Calculated properties

Mo$_3$InTe$_3$ (space group #176), (0001) surface plane, 9.2 Å thick film by HSEsol -> valence band maximum below the vacuum level 4.83 eV
Sc$_2$TiSiO$_7$ (space group #8), neutral oxygen interstitial (O$_\text{i}$), 33-atom host supercell by B3LYP -> computed largest eigenvalue gap in the neighborhood of the Fermi level 5.635 eV, computed HOMO-LUMO gap 5.635 eV
gallium arsenide, (110) surface plane, 4.1 Å thick film by HSE06@PBE -> valence band maximum below the vacuum level 5.62 eV [experiment: ionisation energy 5.56 eV (single crystal, (110) face, cleaved surface, photoelectric yield)]
TlAlPAs (space group #156) by r2SCAN meta-GGA -> computed bandgap 0.19 eV
InGaAsBi (space group #160) by DFT (PBEsol) -> mean atomic volume 29.9 A^3/atom
RuTeSe (space group P213) by DFT (PBE) -> mean atomic volume 20.2 A^3/atom
strontium hydride bromide (space group #129) by GLLB-SC -> computed bandgap 6.81 eV
In$_2$AlAs$_2$Sb (space group #44) by PBE+D3 (remark: doubtful: it includes the strain energy of another functional's geometry) -> formation energy per atom -0.22 eV per atom
Ga$_2$AlN$_2$P (space group #156), carbon substitutional on nitrogen (C$_\text{N}$) (site 4 of 4), 1-in-12 replacement by PBE+D3(BJ) (remark: doubtful: it includes the strain energy of another functional's geometry) -> energy of substitution 1.12 eV
YNiRh$_4$ (space group #65) by DFT (PBEsol) -> density ρ 9.898 g/cm³, ⟨d$_{NN}$⟩ 2.572 Å, a-axis lattice constant 5.181 Å, length of lattice vector b 8.575 Å, lattice constant c 4.223 Å, mean Ni–neighbor distance (6 nearest neighbors) 2.503 Å
CdHgSeTe (space group #156), (11$\bar{2}$0) surface plane, 6.8 Å thick film by r2SCAN meta-GGA -> valence band maximum below the vacuum level 5.67 eV
BaMo$_6$S$_8$ (space group #148) by MS2 -> D(E) averaged from about 0.4 eV below to about 0.4 eV above E$_F$ 0.475 states/eV per atom
W$_2$S$_3$Te (space group #156) by HSE06 hybrid DFT -> computed largest eigenvalue gap in the neighborhood of the Fermi level 0.980 eV, computed HOMO-LUMO gap 0.980 eV
Na$_3$LiH$_4$ (space group #221) by DFT (PBE) -> transverse elastic wave velocity in the polycrystal 4.110 km/s, Debye temperature from elastic wave velocities 574.3 K
PdTeSe (space group P3m1), (11-20) surface, 3.9 Å film by rev-vdW-DF2 -> E$_{vac}$ − E$_{CBM}$ 4.35 eV
In5AlTe6, sheet by r2SCAN meta-GGA (remark: doubtful) -> valence band maximum below the vacuum level 5.56 eV
gallium fluoride (space group #167) by HSE06@PBE -> computed bandgap 7.01 eV [experiment: band gap 9.6 eV (rhombohedral)]
BaCuP (space group #194), (11$\bar{2}$0) surface plane, 8.5 Å thick film by DFT (PBE) -> valence band maximum below the vacuum level 2.90 eV
HfZrO4 (space group P-421m), neutral Hf vacancy, 24-atom cell by DFT-LDA -> net spin magnetic moment per cell 4 μB, maximum site-projected spin moment 0.871 μB
cubic perovskite CsHgF$_3$ by WC -> mean atomic volume 19.2 A^3/atom [experiment: volume 19.09 Å³/atom (diffraction)]
L12 Ag3In (space group Pm-3m), neutral In vacancy, 32-atom cell, In-rich by MACE-MPA-0 (machine-learned potential) -> defect formation enthalpy ΔH$_f$ 0.91 eV
Cd$_2$SeS (space group #8) by PET-OMAD-S (machine-learned potential) -> Debye temperature from elastic wave velocities 193.8 K
Lu$_4$S$_5$O (space group #5), (100) surface plane, 4.9 Å thick film by HSE06+D3(BJ) -> computed E$_g$^dir 3.290 eV
silver indium telluride (space group #115) by DFT (PBE) -> Voigt–Reuss–Hill shear modulus 12.82 GPa, VRH Young's modulus 34.54 GPa, elastic stiffness constant C$_{11}$ 57.28 GPa, elastic stiffness constant C$_{12}$ 23.30 GPa, elastic stiffness constant C$_{13}$ 32.25 GPa, elastic stiffness constant C$_{33}$ 49.20 GPa